DFT results

We ran DFT-PBEsol on HfRu2Sn [Fm-3m] (on the lattice of TiRu2Sn) and found that its calculated electronic band gap is 0.00 eV.
When MgCu2SiO3Se [#8] is calculated with DFT-PBEsol, the lowest ω_opt(Γ) (< 0 if imaginary) is 36.07 cm-1.
We ran PBEsol+D3(BJ)+U on SnZn4Se5 [#119] and found that its conduction-band effective mass is 0.44 m_0.
When NbNi5 [#65] is calculated with r²SCAN+rVV10, the atomic volume is 11.4 A^3/atom.
When Ba2CuZn [#160] (under 1.5 GPa) is calculated with r²SCAN+D3(BJ), the atomic volume is 33.6 A^3/atom.
We ran RS-DDH on Cs2Li2SSe [#99] and found that its calculated minimum direct band gap is 3.945 eV.
When TiNiAs [#194] is calculated with MS-PBEl (remark: doubtful: it relaxed to a cell whose proportions differ from the given one's by over 8%), the atomic volume is 14.3 A^3/atom.
When YSAt [#11] is calculated with DFT (LDA), the harmonic average of the effective mass of holes over crystal directions is 0.680 m_0, the Hill shear modulus is 8.87 GPa, the VRH Young's modulus is 23.18 GPa, the νH is 0.307 and the longitudinal sound velocity vl (polycrystalline) is 2.401 km/s.
When Ti5Si [#155] is calculated with r²SCAN+rVV10, the average DOS within approximately ±0.2 eV of the Fermi level is 0.796 states/eV per atom.
We ran DFT-HSE06 on BeMg2O3 [Imm2] and found that its calculated electronic band gap is 5.84 eV.
When MgTiN2 [R-3m] (+3% biaxial strain in the (0001) plane) is calculated with revM06, the calculated minimum direct band gap is 4.306 eV.
When Ti3HfCN3 [#107] is calculated with SG4, the atomic volume is 10.0 A^3/atom.
We ran DFT (LDA) on H2As2ZrO6 [#164] and found that its E_f is -1.66 eV per atom.
When CsLiSO4 [#216] is calculated with r²SCAN+D4, the E_f is -2.09 eV per atom.
When Ga2SbBi [#115] is calculated with PET-OMAD-S (machine-learned potential), the atomic volume is 30.0 A^3/atom.
We ran DFT-PBEsol on ZrAuAl2 [#123] (lattice parameters set to ZrAuGa2 values) and found that its basal-plane resistivity scaling figure of merit (ρ0λ) is 14.09 10⁻¹⁶ Ω m² and its product of resistivity and electron mean free path along the c direction is 10.95 10⁻¹⁶ Ω m².
We ran DSH on Li2ClBr [#166] and found that its calculated minimum direct band gap is 7.715 eV.
When Y3PdZn2 [#123] is calculated with DFT-PBEsol, the C33 is 109.0 GPa, the C44 is 41.93 GPa, the direction-averaged ωp is 3.608 eV, the ħω_p,ab is 3.992 eV, the bare c-axis plasma frequency ωp,c is 2.679 eV and the ⟨ρλ⟩ (orientational average) is 15.88 10⁻¹⁶ Ω m².
When Ni5Li [#123] is calculated with DFT-r2SCAN, the average DOS within approximately ±0.2 eV of the Fermi level is 0.978 states/eV per atom, the spin polarization around the Fermi energy is -72.25 % and the largest single-site spin moment (m_max) is 0.788 μ_B.
When CdSnPAs [#160] is calculated with OFR2, the atomic volume is 26.7 A^3/atom.
We ran DFT-PBEsol on KB2TaO6 [#148] and found that its conduction-band effective mass is 0.99 m_0.
When CaLa2Te3 [#164] (+1.8% shear deformation between [0001] and [1-100]) is calculated with DFT-r2SCAN, the lowest ω_opt(Γ) (< 0 if imaginary) is 69.91 cm-1.
We ran r²SCAN+SOC on InSn [#123] (uniaxial strain ε = -2% along [100]) (remark: doubtful: the k-mesh, or the interpolation on it, may be too coarse) and found that its strain energy per atom is 2.538 meV per atom and its uniaxial tensile stress (negative in compression) is -1.573 GPa.
When Mg4RhCu [#97] (+6.75% shear deformation between [110] and [001]) is calculated with OFR2, the average DOS within approximately ±0.2 eV of the Fermi level is 0.271 states/eV per atom.
When Ca2CdO3 [P-3m1] is calculated with DFT-r2SCAN, the atomic volume is 13.6 A^3/atom.
When PtAu2In [#123] is calculated with DFT-r2SCAN, the E_f is -0.23 eV per atom.
When beta-WP2 ((100) in-plane biaxial strain of -1%) is calculated with DFT-PBEsol (remark: without LO-TO splitting), the highest-frequency Γ mode without LO–TO splitting is 553 cm-1. Measurements on unstrained WP2 (Cmc21) find a highest zone-centre phonon of 550 cm⁻¹ (single crystal, Raman scattering).
We ran DFT-r2SCAN on NbRuPt2 [#123] and found that its mass density is 16.02 g/cm^3, its average nearest-neighbour interatomic distance is 2.732 Å, its unit-cell edge length a is 3.863 Å, its cell length c is 4.057 Å and its average distance from the Pt site to its 12 nearest neighbors is 2.778 Å.
We ran r²SCAN+rVV10 on Ti4WNi3 [P4/mmm] and found that its E_f is -0.25 eV per atom.
When A15 Nb3Au ((111) in-plane biaxial strain of +3%) is calculated with WC, the lowest ω_opt(Γ) (< 0 if imaginary) is 76.88 cm-1.
When Ga3GeSe2 [Immm] is calculated with DFT-HSE06, the atomic volume is 20.0 A^3/atom.
We ran DFT-PBEsol on TaRuIrAl [#47] and found that its average DOS within approximately ±0.2 eV of the Fermi level is 0.471 states/eV per atom, its mean Fermi velocity ⟨vF⟩ is 4.968 10⁵ m/s, its Hill shear modulus is 103.5 GPa, its VRH Young's modulus is 274.0 GPa, its direction-averaged ωp is 4.887 eV and its ⟨ρλ⟩ (orientational average) is 11.82 10⁻¹⁶ Ω m².